Calculated properties

When Ga2NP (P-4m2) (-3.6% uniaxial strain parallel to [100]) is calculated with SCAN, the volume per atom is 15.2 Å3/atom.
We ran DFT (PBEsol) on rock salt cadmium monoxide and found that its volume per atom is 13.0 Å3/atom. As measured, it has a volume of 12.94 Å³/atom (diffraction).
We ran DFT (PBE) on potassium hexafluorotantalate(V) (KTaF6) (P4_2/mcm) and found that its volume per atom is 17.8 Å3/atom.
We ran DFT (PBE) on Y3Sc2InN6 (P3m1) ((0001)-plane biaxial strain: -0.5%) and found that its volume per atom is 13.3 Å3/atom.
When lonsdaleite elemental silicon is calculated with MACE-MPA-0 (machine-learned potential), the volume per atom is 20.6 Å3/atom. Experimentally, Si (Fd-3m) has a volume of 20.02 Å³/atom (298 K, diffraction).
We ran DFT (PBE) on TaWMo2P4 (Cm) ((100)-plane biaxial strain: +2%) and found that its volume per atom is 15.4 Å3/atom.
When MoHfCN (I-4m2) is calculated with SevenNet-0 (machine-learned potential), the volume per atom is 11.3 Å3/atom.
We ran DFT (PBEsol) on Al2BP3 (C222) and found that its volume per atom is 17.1 Å3/atom.
When cubic barium difluoride is calculated with DFT (PBE), the volume per atom is 20.7 Å3/atom. In experiments on it, the volume is 19.86 Å³/atom (diffraction).
When trigonal elemental selenium (P3_221) (at a pressure of 2 GPa) is calculated with DFT (LDA) (remark: doubtful: it relaxed to a cell whose proportions differ from the given one's by over 8%), the volume per atom is 22.0 Å3/atom. As measured, Se (P3121) at ambient pressure has a volume of 27.26 Å³/atom (diffraction).
We ran PET-OMat-S (machine-learned potential) on AuCo4In3 (P-6m2) and found that its volume per atom is 17.7 Å3/atom.
We ran PET-OMAD-S (machine-learned potential) on PbNbO3 (Pm-3m) and found that its volume per atom is 13.2 Å3/atom.
We ran DFT (PBEsol) on ordered Ga0.5Al1.5O3 (R-3) ((0001)-plane biaxial strain: +2%) and found that its volume per atom is 9.7 Å3/atom.
We ran MACE-MPA-0 (machine-learned potential) on Sr3P4 (Fdd2) and found that its volume per atom is 26.1 Å3/atom. Experimentally, it has a volume of 25.90 Å³/atom (diffraction).
We ran DFT (PBEsol) on akimotoite (magnesium metasilicate) ((0001)-plane biaxial strain: -2%) and found that its volume per atom is 8.7 Å3/atom. Experimentally, unstrained MgSiO3 (R-3) has a volume of 8.75 Å³/atom (diffraction).
When SrV6O16 (Amm2) is calculated with PBE+U, the volume per atom is 11.7 Å3/atom.
When pyrochlore cadmium pyrotantalate is calculated with MACE-MPA-0 (machine-learned potential), the volume per atom is 13.3 Å3/atom. When it is measured, the volume is 12.71 Å³/atom (diffraction).
We ran PET-OMat-S (machine-learned potential) on Cd4Sb6ICl (C2) and found that its volume per atom is 34.6 Å3/atom.
When CaAl2Si2 (P4mm) is calculated with DFT (PBEsol), the volume per atom is 23.4 Å3/atom. Measurements on CaAl2Si2 (P-3m1) find a volume of 21.11 Å³/atom (diffraction).
We ran GFN1-xTB (tight binding) on SnZrNb2S8 (P3m1) ((0001)-plane biaxial strain: +1.6%) (remark: doubtful: it relaxed to a cell whose proportions differ from the given one's by over 8%) and found that its volume per atom is 18.0 Å3/atom.
When V3B4 (Immm) is calculated with MACE-MPA-0 (machine-learned potential), the volume per atom is 8.6 Å3/atom. Experiment gives it a volume of 8.52 Å³/atom (diffraction).
When Ag3Cu3Sn2 (Pm) is calculated with DFT (LDA), the volume per atom is 15.6 Å3/atom.
When Mn4Al11 (P-1) is calculated with PET-OMat-S (machine-learned potential), the volume per atom is 14.0 Å3/atom. When it is measured, the volume is 14.45 Å³/atom (diffraction).
When VTaCSi (R3m) (at 10 GPa) is calculated with PET-OMAD-S (machine-learned potential), the volume per atom is 12.0 Å3/atom.